Simulation summary

1. AuGeP (C2): r2SCAN meta-GGA single-crystal elastic constant C44 73.5 GPa, single-crystal elastic constant C55 75.6 GPa, single-crystal elastic constant C66 29.1 GPa, single-crystal elastic constant C15 -31.4 GPa, single-crystal elastic constant C25 -2.1 GPa, single-crystal elastic constant C35 -54.5 GPa
2. Y6FeSi2S14 (P3): r2SCAN and HSE06 single-crystal elastic constant C11 117 GPa, single-crystal elastic constant C12 52.0 GPa, single-crystal elastic constant C13 58.8 GPa, single-crystal elastic constant C33 79.8 GPa, single-crystal elastic constant C44 44.0 GPa, single-crystal elastic constant C14 -1.4 GPa
3. GaLaSe2 (Pm): r2SCAN+rVV10 and r2SCAN single-crystal elastic constant C46 -0.2 GPa
4. SnSr4Se5 (I4): r2SCAN+rVV10 and r2SCAN single-crystal elastic constant C16 -14.2 GPa
5. Zn4TeSe3 (R3m): r2SCAN+rVV10 and r2SCAN single-crystal elastic constant C11 108 GPa, single-crystal elastic constant C12 43.4 GPa, single-crystal elastic constant C13 37.2 GPa, single-crystal elastic constant C33 116 GPa, single-crystal elastic constant C44 24.5 GPa, single-crystal elastic constant C14 10.1 GPa
6. AgTaWO6 (R3): r2SCAN meta-GGA single-crystal elastic constant C11 205 GPa, single-crystal elastic constant C12 110 GPa, single-crystal elastic constant C13 99.6 GPa, single-crystal elastic constant C33 237 GPa, single-crystal elastic constant C44 20.0 GPa, single-crystal elastic constant C14 23.4 GPa
7. bilayer calcium ruthenate (Ca3Ru2O7) (Cmc21): PBEsol+U single-crystal elastic constant C46 2.8 GPa
8. TiMgSiO5 (Cc): r2SCAN meta-GGA single-crystal elastic constant C11 171 GPa, single-crystal elastic constant C12 85.5 GPa, single-crystal elastic constant C13 66.4 GPa, single-crystal elastic constant C22 305 GPa, single-crystal elastic constant C23 92.0 GPa, single-crystal elastic constant C33 149 GPa
9. Mn2MgGe4O12 (C2): r2SCAN+U and HSE06 single-crystal elastic constant C11 191 GPa, single-crystal elastic constant C12 81.6 GPa, single-crystal elastic constant C13 89.9 GPa, single-crystal elastic constant C22 171 GPa, single-crystal elastic constant C23 71.0 GPa, single-crystal elastic constant C33 196 GPa
10. YAB (YAB): r2SCAN meta-GGA single-crystal elastic constant C11 418 GPa, single-crystal elastic constant C12 212 GPa, single-crystal elastic constant C13 99.0 GPa, single-crystal elastic constant C33 276 GPa, single-crystal elastic constant C44 75.6 GPa, single-crystal elastic constant C14 25.4 GPa [experimental value: C11 404.7 GPa (295 K, ultrasonic pulse-echo), C12 211.4 GPa (295 K, ultrasonic pulse-echo), C13 97.5 GPa (295 K, ultrasonic pulse-echo), C33 270.9 GPa (295 K, ultrasonic pulse-echo), C44 74.9 GPa (295 K, ultrasonic pulse-echo)]
11. molybdenum dibromide dioxide (MoO2Br2) (Cc): r2SCAN+rVV10 and r2SCAN single-crystal elastic constant C44 21.8 GPa, single-crystal elastic constant C55 13.5 GPa, single-crystal elastic constant C66 10.9 GPa, single-crystal elastic constant C15 -0.4 GPa, single-crystal elastic constant C25 -9.0 GPa, single-crystal elastic constant C35 -10.6 GPa
12. Ba2BiVO6 (Cmc21): r2SCAN meta-GGA single-crystal elastic constant C11 97.9 GPa, single-crystal elastic constant C12 19.9 GPa, single-crystal elastic constant C13 43.5 GPa, single-crystal elastic constant C22 44.4 GPa, single-crystal elastic constant C23 28.9 GPa, single-crystal elastic constant C33 111 GPa
13. Tl3AsO4 (P63): r2SCAN meta-GGA single-crystal elastic constant C11 16.2 GPa, single-crystal elastic constant C12 3.0 GPa, single-crystal elastic constant C13 9.5 GPa, single-crystal elastic constant C33 31.2 GPa, single-crystal elastic constant C44 13.5 GPa
14. InMnAgTe3 (Cm): r2SCAN+rVV10 and PBEsol+U single-crystal elastic constant C46 -3.9 GPa
15. ordered ZnTe0.5S0.5 (Cm): r2SCAN meta-GGA single-crystal elastic constant C11 115 GPa, single-crystal elastic constant C12 30.6 GPa, single-crystal elastic constant C13 40.1 GPa, single-crystal elastic constant C22 109 GPa, single-crystal elastic constant C23 45.0 GPa, single-crystal elastic constant C33 98.1 GPa
16. gallium(III) telluride (Ga2Te3) (Cc): r2SCAN+rVV10 and r2SCAN single-crystal elastic constant C46 -6.7 GPa